Simulation summary

Mn6RuPtO2 in P4/mmm by revTPSS => density of electronic states g(E) within roughly 0.2 eV on either side of the Fermi level 0.701 states/eV per atom, near-E_F spin polarization 23.17 %, highest spin moment of any atom 3.358 μB
C-type lutetium pyrosilicate, +1% equibiaxial strain in (001) by SevenNet-l3i5 (machine-learned potential) => elastic strain energy 1.726 meV per atom, average in-plane stress (tensile positive) 2.148 GPa
CGeSi2 in Cm, +2.4% uniaxial deformation along [100], cell otherwise fixed by GFN1-xTB (tight binding) => density of electronic states g(E) within roughly 0.4 eV on either side of the Fermi level 0.124 states/eV per atom, elastic strain energy 6.429 meV per atom, axial stress under uniaxial loading (tensile positive) 5.018 GPa
Ga2In2Se3Te in P3m1, (0001) in-plane biaxial strain of +1.5%, no out-of-plane cell relaxation by HSE06 => computed E_gap 0.6 eV
γ-silicon nitride in Fd-3m, -0.75% equibiaxial strain in (001) by HSE06@PBE => computed E_gap 4.7 eV; vs measured: unstrained Si3N4 (c (cubic), Fd-3m): band gap = 4.8 eV
GeO8Zr3 in Cmmm by MACE-MPA-0 (machine-learned potential) => compression modulus 181 GPa
titanium rhenium sulfide TiReS4, free-standing 2D crystal, under an in-plane biaxial strain of +1.5% by PBE => E_vac − E_F 5.9 eV
CdSeTe5Zn5 in P3m1 by LDA => directionally averaged hole effective mass (harmonic mean) 0.213 m₀
Al3PAsSb in P3m1, at 8 GPa by PBEsol+D3 => cell volume per atom 22 A^3/atom
KBBF (BBe2F2KO3), -1.5% equibiaxial strain in (0001) by r2SCAN => computed lowest direct band-gap energy E_dir 6.552 eV; vs measured: unstrained BBe2F2KO3 (R32): optical gap = 9.7 eV (7 K, lowest)
Mn2NiCdSb2 in R3m, -3% biaxial strain in the (10-10) plane, other dimensions held by PBEsol => magnetization M 1.2 μB per atom
CdSSeZn in P3m1, +1% equibiaxial strain in (0001) by PBE => out-of-plane strain normal to (0001) -0.660 %